First-principles data

Formula  Case  Theory  Computed band gap Eg [eV]  lab value
wurtzite ZnTe  at 0.5 GPa  HSEsol  2.2  ZnTe (P63mc): band gap 2.3 eV (nanostructure, micro-photoluminescence of single nanowires at room temperature)